Computed values

1. ordered Al0.5Ga0.5N (P3m1, no. 156), P3m1 order with 50% unlike pairs: PET-MAD-S 1.6+D3(BJ) (machine-learned potential) average volume per atom 10.8 A^3/atom
2. VCrIr6 (P4/mmm): DFT-LDA (remark: doubtful: it includes the strain energy of another functional's geometry) formation energy -0.32 eV atom⁻¹
3. IrNiSi (P4/nmm): DFT (PBEsol) DOS within ~0.2 eV of EF 0.782 states/eV per atom
4. MgIn2HfO6 (R-3, no. 148), -1% uniaxial strain along [1-100]: PET-MAD-S 1.6 (machine-learned potential) average volume per atom 12.4 A^3/atom
5. CsAlTe2 (Ama2, no. 40): DFT (PBEsol) formation energy -0.77 eV atom⁻¹
6. Ba2BiTaO6 (C2/m, no. 12): B3LYP computed Eg 3.97 eV; vs observed: Ba2BiTaO6 (R-3): band gap 3.2 eV (film, 40 nm, optical absorption)
7. SnCd5Se5Te (P2/m), at 3 GPa: DFT (r2SCAN) average volume per atom 23.5 A^3/atom
8. CaO6Br2 (C2/c, no. 15): DFT (r2SCAN) crystal density 3.610 g/cm^3, average nearest-neighbor distance 1.756 Å, unit-cell parameter a 11.57 Å, lattice constant b 7.729 Å, lattice parameter c 7.735 Å, angle β between the conventional lattice vectors a and c 128.1 deg
9. C22H18N4O6S2 (P21/c), +1% uniaxial strain along [100]: HSE06+D3 average volume per atom 10.0 A^3/atom; vs observed: unstrained C22H18N4O6S2 (P21/c): volume 9.99 Å³/atom (123 K, diffraction)
10. BiBr2I (C2/m, no. 12): vdW-DF formation energy -1.00 eV atom⁻¹
11. CTe2 (Pbcn, no. 60), at 0.5 GPa: DSH computed Eg 1.46 eV
12. NiP2 (Pa-3), on the lattice of PtP2: DFT (r2SCAN) (remark: doubtful: the k-mesh, or the interpolation on it, may be too coarse) VRH shear modulus G 82.48 GPa, E_VRH 175.0 GPa, elastic constant C11 208.9 GPa, elastic constant C12 -4.84 GPa, elastic constant C44 69.30 GPa
13. IrCo2 (Fd-3m, no. 227): BEEF-vdW formation energy 0.08 eV atom⁻¹
14. HfZrMn4 (F-43m), spins up-up-down-down: hybrid DFT (HSE06) magnetization M 0.00 Bohr magnetons per atom
15. LiBGeO4 (I-4), +1% biaxial strain in the (110) plane: DFT (PBEsol) average volume per atom 10.2 A^3/atom; vs observed: unstrained LiBGeO4 (I-4): volume 9.99 Å³/atom (diffraction)
16. CsPbBr3 (Cmcm, no. 63): DFT (r2SCAN) computed smallest direct gap 3.253 eV
17. Nb2MoO6 (P3, no. 143): DFT (r2SCAN) formation energy -2.50 eV atom⁻¹
18. FeNi5Pt (Imm2): DFT (PBEsol) magnetization M 0.88 Bohr magnetons per atom
19. C2Cl4N3P (Cmcm), at 2 GPa: r2SCAN+D3(BJ) (remark: doubtful) conduction-band effective mass 3.05 m_0
20. RuP4 (C2221, no. 20): SevenNet-l3i5 (machine-learned potential) average volume per atom 15.7 A^3/atom; vs observed: RuP4 (P-1): volume 15.44 Å³/atom (diffraction)
21. Bi2Se2Te (R3m, no. 160), +3% biaxial strain in the (0001) plane: r2SCAN+D3(BJ) E(ε) − E(0) 13.23 meV/atom, mean in-plane stress σ∥ (positive = tensile) 2.240 GPa
22. CuSiO3 (Pmma, no. 51), -2.4% biaxial strain in the (001) plane, other dimensions held: PBE0 (remark: not the ground state) computed Eg 4.48 eV; vs observed: unstrained CuSiO3 (dehydrated dioptase, R-3): band gap 3.52 eV (powder, 300 K, UV-VIS reflectance)
23. MoWSb3 (Cm, no. 8), at 4 GPa: SCAN computed Eg 0.00 eV
24. BeO (Fm-3m): DFT (PBEsol) B0 254 GPa; vs observed: BeO (P63mc): bulk modulus 220.1 GPa (298 K, isothermal)